Calculated properties

HSE06 predicts that YPb2SbO6 (space group C2/m) has a lattice constant a of 10.01 Å, a length of lattice vector b of 5.843 Å, a unit cell dimension c of 5.948 Å, a crystal density of 8.382 g/cm3, an average nearest-neighbor distance ⟨d_NN⟩ of 2.123 Å and a cell angle beta (conventional cell) of 124.8 deg. r2SCAN+rVV10 predicts that 1T-germanium(II) iodide (+0.75% biaxial strain parallel to (0001)) has a V/N of 35.8 A^3/atom. In experiments on unstrained GeI2 (P-6m2), the volume is 32.94 Å³/atom (diffraction). HSE06 predicts that CuSnZr6 (space group Pm-3) has a theoretical bandgap of 0.00 eV. PBEsol+SOC gives Mg3SSe2 (space group Immm) (-2% biaxial strain parallel to (001)) a theoretical bandgap of 1.70 eV. PET-OMat-S (machine-learned potential) predicts that D022 Pt3V (-0.75% uniaxial deformation along [110]) (remark: without LO-TO splitting) has a highest Γ-point phonon frequency of 178 cm^-1. PET-OMAD-S (machine-learned potential) predicts that CuPPtSe2 (space group Cmc2_1) has a V/N of 18.2 A^3/atom. HSE06 predicts that inverse Heusler Fe2GaNi has a net magnetization of 1.46 Bohr magnetons per atom. Experiment gives Fe2GaNi (F-43m) a saturation moment per atom of 1.222 μB (inverse Heusler, Hg2CuTi type, SQUID magnetometry). PBEsol predicts that CGe3 (space group P3m1) (under biaxial strain of -2.4% in the (10-10) plane, other dimensions fixed) (remark: doubtful) has a ⟨ρλ⟩ (orientational average) of 24.92 10⁻¹⁶ Ω m². TM gives MgPb2SSe2 (space group Imm2) (uniaxial [100] strain of +1.5%, laterally clamped) a theoretical min. direct gap of 1.159 eV. PET-MAD-S 1.6 (machine-learned potential) gives F6Fr3Sc (space group I4/m) an E_f of -3.46 eV per atom. PET-OMat-S (machine-learned potential) predicts that AlCuNi2 (space group I4/mmm) (-0.5% biaxial strain parallel to (001)) has a strain energy E_s of 0.288 meV/atom and a half-trace of the in-plane stress tensor (compression negative) of -0.792 GPa. HSE06 predicts that Ba3Pt3AlZn2In3 (space group Cm) has a density of electronic states g(E) within roughly 0.4 eV on either side of the Fermi level of 0.430 states/eV per atom.